{"formula": "chalcopyrite AlCuS2", "sg": "I-42d", "case": "Si_Al center, 1 in 8", "xc": "AM05+U", "remark": "doubtful", "net spin moment of the cell [μB]": 0.003, "largest spin moment on one atom [μB]": 0.000}
{"formula": "2H-SZn", "xc": "DFT (PBE)", "volume [Å³/atom]": 20.6, "expt.": "volume 19.81 Å³/atom (diffraction)"}
{"formula": "2H-SSeW", "case": "isolated sheet, 2 layers", "xc": "rSCAN", "remark": "doubtful", "ionization potential [eV]": 4.51}
{"formula": "zinc-blende BP", "sg": "F-43m", "case": "(110) surface, 9.6 Å film", "xc": "r2SCAN+D4", "ionization potential [eV]": 5.77}
{"formula": "(100)-oriented monoclinic ordered PbSe0.5Te0.5 surface", "sg": "C2/m", "case": "7.2 Å film", "xc": "DFT (PBEsol)", "ionization potential [eV]": 4.15}
{"formula": "(0001)-oriented dhcp Au surface", "case": "4.8 Å film", "xc": "RPBE", "remark": "doubtful", "density of states within about 0.2 eV of the Fermi level [states/eV per atom]": 0.304}
{"formula": "(10-10)-oriented hexagonal MgS surface", "sg": "P63mc", "case": "7.0 Å film", "xc": "DFT (PBE)", "mean distance to the nearest neighbour [Å]": 2.398, "distance between the film's outermost nuclei [Å]": 9.096, "shortest distance between two atoms [Å]": 2.370}
{"formula": "(010)-oriented orthorhombic GeIrNiSi surface", "sg": "Pmc21", "case": "5.9 Å film", "xc": "rev-vdW-DF2", "work function [eV]": 5.12}